formula & symmetry & method & remark & result & observed \\
\hline
NdMnSiF & P4/nmm & DFT-r2SCAN & - & calculated density 5.88 g/cm3; E_hull (compound itself excluded from the hull) 43 meV atom⁻¹; total density of states (TDOS) at EF 0.08 per eV per atom & - \\
manganese cobalt beryllium silicide Mn2Co4BeSi & P4/mmm & DFT-r2SCAN & - & strain ε of the best symmetry-retaining coincidence lattice with Si(001) 1.2 %; minimum matching area on Si(001) within 2% lattice mismatch 15 Å²; ε_misfit for the best simple lattice match to Si(001) without symmetry breaking 1.2 %; in-plane strain for the best simple epitaxial match to the silicon (001) substrate 1.2 % & - \\
SrTc2O6 & P42/mnm & DFT-r2SCAN & - & volume 12 A^3/atom & - \\
CsCl-type MnRh & - & DFT-r2SCAN & - & calculated density 9.38 g/cm3; atomisation energy per atom 4.75 eV/atom; total density of states (TDOS) at EF 0.812 per eV per atom & - \\
ZnTh(BO3)2 & I-42d & DFT-r2SCAN & - & volume 12 A^3/atom & - \\
barium aluminum fluoride Ba2AlF7 & P42/m & DFT-PBE & - & heat of formation -3.8 eV/atom & - \\
cubic CsMnCl3 & - & r2SCAN+U+rVV10 & - & maximum local magnetic moment 4.48 μB; μ0M 0.00 T; E(lowest non-FM order) − E(FM) -36 meV per magnetic atom & - \\
LiF & P63/mmc & DFT-HSE06 & - & theoretical energy gap 10.0 eV & LiF (Fm-3m): band gap = 13.6 eV (direct, at zone centre) \\
chromium oxide CrO & P42/mmc & DFT-r2SCAN & - & heat of formation -2.0 eV/atom & - \\
lanthanum cobalt iron oxide LaCoFeO6 & P312 & DFT-r2SCAN & - & heat of formation -1.9 eV/atom & - \\
intermetallic CsCaBi & P4/nmm & DFT-r2SCAN & - & strain ε of the best symmetry-retaining coincidence lattice with Si(001) 1.4 %; minimum matching area on Si(001) within 2% lattice mismatch 30 Å²; in-plane strain for the best simple epitaxial match to the silicon (001) substrate 1.4 % & - \\
MnO & Pm-3n & r2SCAN+U & - & heat of formation -1.9 eV/atom & MnO (cubic, Fm-3m): formation enthalpy = -385.1 kJ/mol (298 K) \\
manganese arsenide MnAs & P63/mmc & DFT-r2SCAN & - & volume 18 A^3/atom & MnAs (Pnma): volume = 16.73 Å³/atom (diffraction) \\
BaYMgO2(BO3) & P4bm & DFT-HSE06 & - & theoretical energy gap 5.6 eV & - \\
t-LiFeO2 & Pna21 & r2SCAN+U & - & heat of formation -1.9 eV/atom & LiFeO2 (cubic, Fm-3m): formation enthalpy = -769 kJ/mol (298 K) \\
CuMn2O4 & I41/amd & DFT-r2SCAN & - & heat of formation -1.7 eV/atom & - \\
B2 NiAl & Pm-3m & DFT-r2SCAN & - & work of adhesion on sapphire(0001) (r2SCAN) 1.63 J/m^2; interfacial energy with sapphire(0001) (r2SCAN) 2.42 J/m^2; r2SCAN adhesion-to-cohesion ratio on (0001) sapphire 0.38 & - \\
rubidium strontium arsenide RbSrAs & P4/nmm & DFT-HSE06 & - & theoretical energy gap 1.5 eV & - \\
lithium strontium fluoride Li2SrF4 & I422 & DFT-r2SCAN & the crystal is unstable & oxidative stability limit versus lithium 5.90 V; reduction limit V_red (vs. Li) 0.15 V & - \\
manganese iron zinc carbide Mn5FeZn2C2 & P4/mmm & DFT-r2SCAN & - & calculated density 6.53 g/cm3; atomisation energy per atom 3.98 eV/atom; total density of states (TDOS) at EF 0.329 per eV per atom & - \\
FeF3 & Fd-3m & r2SCAN+U & - & volume 17 A^3/atom & volume = 17.20 Å³/atom (diffraction) \\
cesium strontium arsenide CsSrAs & P4/nmm & DFT-r2SCAN & - & strain ε of the best symmetry-retaining coincidence lattice with Si(001) 0.6 %; minimum matching area on Si(001) within 2% lattice mismatch 30 Å²; in-plane strain for the best simple epitaxial match to the silicon (001) substrate 0.6 % & - \\
B2 HfRu & Pm-3m & DFT-r2SCAN & - & heat of formation -0.9 eV/atom & formation enthalpy = -183.6 kJ/mol, or -0.9514 eV/atom (calorimetry) \\
MnSbO & P4/nmm & r2SCAN+rVV10 & - & magnetic moment per atom 0.0 μ_B/atom & - \\
silver iron fluoride Ag2FeF6 & P42/m & r2SCAN+U & - & magnetic moment per atom 0.0 μ_B/atom & - \\